DFT results

Te3MoO12 (Im-3m) by DFT-HSE06 => calculated band gap 2.03 eV
Na2ZnTe2 (P21/c) by SevenNet-l3i5 (machine-learned potential) => lowest optical phonon at the zone centre (negative if imaginary) 28.07 cm⁻¹
TiZnGa2 (P4/mmm, No. 123), [001] axis strained uniaxially by +1.5% by DFT-PBE => density of states within about 0.2 eV of the Fermi level 0.307 states/eV per atom, mean Fermi velocity 6.323 10⁵ m/s, energy relative to the unstrained cell 1.625 meV/atom, uniaxial stress, positive in tension 2.617 GPa
MoTaS2Se2 (P3m1) by DFT-r2SCAN (remark: doubtful: it includes the strain energy of another functional's geometry) => formation energy -0.94 eV/atom
FePtNi3 (I4mm, No. 107) by PET-OMat-S (machine-learned potential) (remark: without LO-TO splitting) => highest zone-center phonon frequency 266 cm-1
LiIn (Fd-3m) by DFT-r2SCAN => volume 19.8 Å³/atom; vs observed: volume = 19.53 Å³/atom (diffraction)
Ru (Fm-3m, No. 225) by DFT-r2SCAN => density of states within about 0.2 eV of the Fermi level 1.036 states/eV per atom, mean Fermi velocity 7.106 10⁵ m/s, shear modulus (Hill average) 203.6 GPa, Young's modulus (Hill average) 507.8 GPa, elastic constant C11 514.0 GPa, elastic constant C12 244.6 GPa; vs observed: Ru (P63/mmc): shear modulus = 172 GPa, Young's modulus = 414 GPa (annealed)
SrSnO3 (Imma, No. 74), (001)-plane biaxial strain: -4.5%, cell clamped out of plane by rigid-ion Morse (force field) (remark: without LO-TO splitting) => highest zone-center phonon frequency 967 cm-1
WTe2, nanosheet by HSE06@PBE => calculated band gap 1.78 eV
CoFe (R-3m, No. 166), pressure: 7.5 GPa by MEAM (force field) => enthalpy relative to the CsCl type structure -30.63 meV/atom
TiMoSi2 (Pmm2, No. 25) by DFT-r2SCAN => lattice constant a 3.119 Å, lattice constant b 4.001 Å, lattice constant c 4.650 Å, density 5.721 g/cm³, mean distance to the nearest neighbour 2.611 Å, shortest distance from Mo to its first shell of neighbours 2.607 Å
ordered CsNbI1.5Br1.5 (Amm2, No. 38) by DFT-PBEsol (remark: doubtful: it includes the strain energy of another functional's geometry) => formation energy -1.15 eV/atom
GaSc4InN6 (C2/m, No. 12) by PET-OMAD-S (machine-learned potential) => shear modulus (Hill average) 121.1 GPa, Young's modulus (Hill average) 303.0 GPa, Poisson's ratio (Hill average) 0.251, longitudinal speed of sound in a polycrystal 8.080 km/s, transverse speed of sound in a polycrystal 4.660 km/s, elastic Debye temperature 690.0 K
YGaAl2N4 (Pmmm) by DFT-PBEsol => mean electron effective mass 0.33 m_e
SrLaFe2O6 (P4/mmm, No. 123), ferromagnetically ordered by WC => density of states within about 0.2 eV of the Fermi level 0.305 states/eV per atom, spin polarisation near the Fermi level -46.37 %, largest spin moment on one atom 2.529 μB
ScTeCl, sheet, +3% biaxial strain in its plane by DFT-PBEsol (remark: without LO-TO splitting) => highest zone-center phonon frequency 281 cm-1
ScYN2 (C2/m, No. 12) by PET-OMat-S (machine-learned potential) => shear modulus (Hill average) 126.3 GPa, Young's modulus (Hill average) 302.9 GPa
ordered In0.5Ga0.5S (P-3m1, No. 164), biaxially strained by -1.5% in the (0001) plane by PBE+D3(BJ) => strain normal to the (0001) plane 0.863 %
CaSeO4 (Cmcm, No. 63) by DFT-PBEsol => bulk modulus 58 GPa
Dy5Mn4Co15B6 (P6/mmm, No. 191) by DFT-PBE => volume 12.2 Å³/atom
rocksalt SnS by WC (remark: doubtful: it includes the strain energy of another functional's geometry) => energy relative to the Cmcm structure 26.97 meV/atom
ordered Ga0.4Al0.6P0.2Sb0.8 (R3m, No. 160), biaxially strained by -1% in the (0001) plane by DFT-r2SCAN => calculated band gap 0.42 eV
LaTaO4 (P-4m2, No. 115) by PW91 => formation energy -3.01 eV/atom
CoPt2NiSi2 (R3m, No. 160), pressure: 20 GPa by rSCAN => density of states within about 0.2 eV of the Fermi level 0.277 states/eV per atom